Computed values

EAM (force field) gives B2 AuMg (+3.6% uniaxial strain along [001], other dimensions held) a lowest optical phonon at the zone centre (negative if imaginary) of 233.7 cm⁻¹. GW (G₀W₀@LDA) gives rutile TiO<sub>2</sub> a calculated band gap of 3.1 eV. Measurements on it find a band gap of 3.0 eV (rutile, direct). r2SCAN+D3(BJ) gives orthorhombic AlB<sub>3</sub>N<sub>4</sub> [No. 44] (remark: doubtful: it includes the strain energy of another functional's geometry) a formation energy of -1.0 eV/atom. r²SCAN gives Ag2CrOF4 [Cmc21] a net magnetic moment of 0.2 μB/atom. PBE predicts that MgCdZn4O6 [Cm] has a formation energy of -1.6 eV/atom. PBE+U predicts that tetragonal Eu<sub>2</sub>Os<sub>3</sub>Ga<sub>10</sub> [No. 127] has a formation energy of -0.3 eV/atom. HSE06 gives monoclinic KInP<sub>2</sub>S<sub>7</sub> [No. 5] a calculated band gap of 3.0 eV. PBEsol predicts that Al2NP [R3m] (+1% uniaxial strain along [1-100]) (remark: without LO-TO splitting) has a highest zone-center phonon frequency of 640 cm-1. AM05 predicts that a 2D slab of NbSe<sub>2</sub> has a work function of 5.5 eV. PBE+U gives NaCo2SbO4 [P4/nmm] a lattice constant a of 7.212 Å and a lattice constant c of 4.748 Å. PBEsol gives NbVN2 [Pmm2] (+0.75% biaxial strain in the (001) plane) a volume of 10 Å³/atom. PET-MAD-S 1.6 (machine-learned potential) gives elpasolite (K<sub>2</sub>NaAlF<sub>6</sub>) (-2% biaxial strain in the (111) plane) a volume of 13 Å³/atom. Experiment gives unstrained K2NaAlF6 (Fm-3m) a volume of 13.36 Å³/atom (diffraction). PBE+D3(BJ) gives hexagonal InTe [No. 194] (+0.75% uniaxial strain along [11-20]) (remark: without LO-TO splitting) a highest zone-center phonon frequency of 202 cm-1. PBE gives monoclinic SnSiO<sub>4</sub> [No. 3] (-0.8% biaxial strain in the (100) plane) an energy relative to the unstrained cell of 0.569 meV/atom and a mean in-plane stress, positive in tension of -0.483 GPa. PBEsol predicts that LiPdSi2 [Cmcm] has a density of states within about 0.2 eV of the Fermi level of 0.415 states/eV per atom. PBEsol predicts that orthorhombic VNiZn [No. 44] has a density of states at the Fermi level of 0.841 states/eV per atom and a mean Fermi velocity of 2.275 10⁵ m/s. B3PW91 predicts that orthorhombic Ge<sub>2</sub>TeSe [No. 26] (-3.6% uniaxial strain along [100]) has a calculated smallest direct gap of 1.618 eV. CHGNet 0.3.0 (machine-learned potential) gives SrRuO3 [I4/mcm] (+2% uniaxial strain along [110]) a volume of 13 Å³/atom. As measured, unstrained SrRuO3 (Pnma) has a volume of 12.08 Å³/atom (diffraction). LDA gives orthorhombic TaNbN<sub>2</sub> [No. 25] (at 15 GPa) a density of states within about 0.2 eV of the Fermi level of 0.082 states/eV per atom. PET-OMat-S (machine-learned potential) gives tetragonal YSc<sub>2</sub>InN<sub>4</sub> [No. 119] (+2.4% biaxial strain in the (110) plane) a volume of 13 Å³/atom. Stillinger-Weber (force field) gives Hg2SeTe [P-4m2] a shear modulus (Hill average) of 16.10 GPa, a Young's modulus (Hill average) of 43.29 GPa, an elastic constant C11 of 69.30 GPa, an elastic constant C12 of 31.13 GPa, an elastic constant C13 of 38.63 GPa and an elastic constant C33 of 62.68 GPa. PBEsol predicts that orthorhombic Sc<sub>2</sub>In<sub>3</sub>AlN<sub>6</sub> [No. 38] (+1.5% uniaxial strain along [010]) has a mean electron effective mass of 0.18 m_e. PBEsol gives corundum-type In<sub>2</sub>O<sub>3</sub> (+3.6% biaxial strain in the (0001) plane, other dimensions held) a mean electron effective mass of 0.09 m_e. In experiments on unstrained In2O3 (Ia-3), the electron mass is 0.3 m_e (crystalline). PBE gives orthorhombic TaWN<sub>2</sub> [No. 25] (remark: without LO-TO splitting) a highest zone-center phonon frequency of 585 cm-1. PBE+D3(BJ) gives 3R-MoS<sub>2</sub> (+2.25% biaxial strain in the (0001) plane) a volume of 18 Å³/atom. As measured, unstrained MoS2 (R3m) has a volume of 17.61 Å³/atom (diffraction). MACE-MPA-0 (machine-learned potential) predicts that tetragonal TiMoN<sub>2</sub> [No. 123] has a formation energy of -1.0 eV/atom. PET-OMAD-S (machine-learned potential) predicts that Be5Zn [P6/mmm] (on the lattice of Be5Sc) has a bulk modulus of 69 GPa. PBEsol gives hexagonal Co<sub>4</sub>InBi [No. 187] (at 12 GPa) a volume of 13 Å³/atom. PBEsol predicts that tetragonal Ti<sub>2</sub>TaNbRu<sub>4</sub> [No. 123] (+2% biaxial strain in the (001) plane, other dimensions held) has a mean distance to the nearest neighbour of 2.714 Å, a shortest distance from Ru to its first shell of neighbours of 2.711 Å and a longest distance from Ru to its first shell of neighbours of 2.722 Å. GFN1-xTB (tight binding) predicts that tetragonal PbSi<sub>3</sub>Ge<sub>4</sub> [No. 115] has a lowest optical phonon at the zone centre (negative if imaginary) of 37.19 cm⁻¹. LDA gives orthorhombic SbSI [No. 62] (+4.5% shear strain between [010] and [100]) (remark: doubtful: differences from other cells or methods may come from unequal k-meshes, smearings or other settings) a mean electron effective mass of 0.29 m_e. r²SCAN gives AgFeC2O6 [R-3] (-2% uniaxial strain along [0001]) (remark: not the ground state) a largest spin moment on one atom of 3.971 μB.